DFT results

antifluorite diberyllium boride
functional: optB88-vdW
bulk modulus B_0: 147 GPa
lab value: bulk modulus 152 GPa (ceramic, contains BeO and BeB2 impurities, some porosity)

AlTa2C MAX phase [P6_3/mmc]
functional: optB86b-vdW
bulk modulus B_0: 200 GPa
lab value: bulk modulus 251 GPa (MAX phase)

mullite-type Mn2BiO5
functional: AM05
bulk modulus B_0: 149 GPa
lab value: bulk modulus 138 GPa (synchrotron powder XRD in diamond anvil cell)

B20 cobalt monosilicide
functional: vdW-DF2
bulk modulus B_0: 165 GPa
lab value: bulk modulus 207 GPa

BaV2O6·H2O [P2_12_12_1]
functional: vdW-DF3-opt2
bulk modulus B_0: 35 GPa

half-Heusler PdErSb
functional: PBEsol
bulk modulus B_0: 103 GPa

rocksalt rubidium iodide
functional: AM05
bulk modulus B_0: 9 GPa
lab value: bulk modulus 10.5 GPa (rock-salt)

åkermanite (dicalcium magnesium disilicate)
functional: vdW-DF2
bulk modulus B_0: 88 GPa
lab value: bulk modulus 93.5 GPa (powder, synchrotron X-ray diffraction)